DFT results

Mo2S2SeTe (P3m1) by r2SCAN+D3(BJ) -> average volume per atom 20.1 Å3/atom
lead orthosilicate (Pnma), at 5 GPa by DFT (PBEsol) -> average volume per atom 13.8 Å3/atom [experiment: Pb2SiO4 (C2) at ambient pressure: volume = 16.01 Å³/atom (diffraction)]
FeCoNi4Zn2C2 (I4/mmm) by DFT (PBEsol) -> average volume per atom 10.2 Å3/atom
Li2CdPbO4 (Imma), Imma order with 46% unlike pairs by DFT (PBEsol) -> average volume per atom 11.8 Å3/atom
Bi3NbO7 (C222_1), +2.4% biaxial strain in the (010) plane by CHGNet 0.3.0+D3(BJ) (machine-learned potential) -> average volume per atom 15.2 Å3/atom
Ag4Mg5Al (P4/mmm) by SCAN+rVV10 (remark: doubtful: it relaxed to a cell whose proportions differ from the given one's by over 8%) -> average volume per atom 17.8 Å3/atom
Cs2LiRhF6 (Fm-3m) by DFT (PBEsol) -> average volume per atom 15.3 Å3/atom
hcp Cu (P63/mmc) by DFT (r2SCAN) -> average volume per atom 11.5 Å3/atom [experiment: Cu (Fm-3m): volume = 11.58 Å³/atom (diffraction)]
CaCu2GeS4 (I-42m) by DFT (PBEsol) -> average volume per atom 20.1 Å3/atom
Ni2Al3 (P6_3/mmc), at 6 GPa by MS-B86bl -> average volume per atom 14.0 Å3/atom
Nb4CrOsB4 (P4/m) by rev-vdW-DF2 -> average volume per atom 11.6 Å3/atom
Sr2SnBi2 (Immm) by DFT (r2SCAN) -> average volume per atom 34.8 Å3/atom
Mo2Co3Ni3 (P-6m2) by PET-OMat-S (machine-learned potential) -> average volume per atom 11.6 Å3/atom
La4PdAg3 (Pmm2), -0.75% biaxial strain in the (001) plane by DFT (PBEsol) -> average volume per atom 26.5 Å3/atom
ilmenite zinc metastannate by BLYP -> average volume per atom 12.5 Å3/atom
Mn2C (Pnnm), +0.8% uniaxial strain along [010] by DFT (PBEsol) -> average volume per atom 9.4 Å3/atom
rhombohedral perovskite lanthanum chromite by DFT (PBEsol) -> average volume per atom 11.4 Å3/atom [experiment: volume = 11.79 Å³/atom (diffraction)]
CuSn2Zn3O6 (P4mm) by rev-vdW-DF2 -> average volume per atom 15.3 Å3/atom
TiZr2Ru4Ge2Si2 (Immm) by HISS -> average volume per atom 15.4 Å3/atom
ordered Cd0.5Zn0.5S (P3m1), +2% biaxial strain in the (0001) plane by DFT-LDA -> average volume per atom 21.9 Å3/atom
In6TeSe2S3 (P3m1) by rev-vdW-DF2 -> average volume per atom 29.2 Å3/atom
Hf2FeAl (P4/mmm) by PET-OMat-S (machine-learned potential) -> average volume per atom 17.3 Å3/atom
Pb2AlTaO6 (Fm-3m) by DFT (r2SCAN) -> average volume per atom 12.1 Å3/atom
YZnPb (P6_3/mmc), -1.5% biaxial strain in the (11-20) plane by DFT (r2SCAN) -> average volume per atom 23.6 Å3/atom
Sn4Si7C (Pm), -2% biaxial strain in the (010) plane by DFT (PBEsol) -> average volume per atom 21.6 Å3/atom
Cd2SiO4 (I4/mmm) by TM -> average volume per atom 10.5 Å3/atom
GeSiC3 (Imm2), at 5 GPa by DFT (PBEsol) -> average volume per atom 9.7 Å3/atom
Rb2NiCl5 (I4mm) by DFT (r2SCAN) -> average volume per atom 29.5 Å3/atom
ordered Hg0.75Zn0.25Te (Amm2) by Stillinger-Weber (force field) -> average volume per atom 32.3 Å3/atom
Pt (Fm-3m) by GFN1-xTB (tight binding) -> average volume per atom 17.3 Å3/atom [experiment: volume = 15.08 Å³/atom (diffraction)]
In4GeS3 (I4/mmm) by DFT (r2SCAN) -> average volume per atom 22.1 Å3/atom
CaPd4O8 (R-3m) by PET-OMat-S (machine-learned potential) -> average volume per atom 14.5 Å3/atom